Computed values

Zn₄S₂SeTe in Pm, -1.6% biaxial strain in the (001) plane
functional: LDA
average electron effective mass: 0.13 m_e

Ti₂Ni₄ZnAl in P-3m1, -3.6% uniaxial strain along [1-100]
functional: optB86b-vdW
DOS within ~0.2 eV of EF: 0.770 states/eV per atom

LuRhIn₅ in P4/mmm
functional: MACE-MPA-0 (machine-learned potential)
frequency of the lowest Γ-point optical mode (negative values denote imaginary frequencies): 66.95 cm-1

Mg₂SbAs₃ in Cmc2₁
functional: mBJ
average electron effective mass: 0.47 m_e

AgFeBr₂I₂ in C2
functional: r²SCAN
formation energy per atom: -0.64 eV atom⁻¹

Ba₂NiWO₆ in Fm-3m
functional: PBEsol
volume: 12.8 Å3/atom
observed: volume 13.11 Å³/atom (diffraction)

CsKTl₂Se₄ in I422, I422 order with 100% unlike pairs
functional: r²SCAN
calculated bandgap: 1.40 eV

NbV₂Si in Ama2
functional: WC
DOS within ~0.2 eV of EF: 1.345 states/eV per atom

AsOF in P2₁, started as P1
functional: rev-vdW-DF2
formation energy per atom: -1.70 eV atom⁻¹

ScAuIn5 in P4/mmm
functional: N12
DOS within ~0.2 eV of EF: 0.451 states/eV per atom

LaYMnRh₂ in Pmmm
functional: PBEsol
formation energy per atom: -0.47 eV atom⁻¹

Zr₃Pt₂S₇Se₃ in P3m1
functional: r²SCAN+D3(BJ)
volume: 21.8 Å3/atom

Co₂LiSi in Fm-3m
functional: BEEF-vdW
calculated bandgap: 0.00 eV

CoTe in I-4m2
functional: optB86b-vdW
DOS within ~0.4 eV of EF: 1.199 states/eV per atom

SrNiIrSn₂ in P4/nmm
functional: r²SCAN
formation energy per atom: -0.48 eV atom⁻¹

C₁₀H₅ClSe₃ in P-1
functional: HSE06+D3
average electron effective mass: 2.96 m_e

CoPt in Pnma
functional: r²SCAN+rVV10
formation energy per atom: -0.11 eV atom⁻¹
observed: CoPt (P4/mmm): formation enthalpy -26.8 kJ/mol (ordered)

Mg₂Zr₂Pt₃ in R-3m
functional: r²SCAN
DOS within ~0.2 eV of EF: 0.455 states/eV per atom

Cd₂Zn₃S₂Te₃ in R3m
functional: r²SCAN
average electron effective mass: 0.13 m_e

Sr₃Zn in P4/mmm, +3% biaxial strain in the (001) plane
functional: SCAN
DOS within ~0.2 eV of EF: 0.980 states/eV per atom
average Fermi velocity: 3.433 10⁵ m/s

ZrV₂N in P4/nmm
functional: HSE06
frequency of the lowest Γ-point optical mode (negative values denote imaginary frequencies): -88.31 cm-1

LuFeNSe in P4/mmm
functional: PBEsol
remark: not the ground state
aggregate compressional wave velocity VP: 4.715 km s⁻¹
transverse wave speed cT in a polycrystalline solid: 2.603 km s⁻¹
θD^el: 347.9 K

Sr₃AlO₄F in I4/mcm
functional: PBEsol
calculated bandgap: 4.28 eV

AuAg in R-3m
functional: HSE06
volume: 17.6 Å3/atom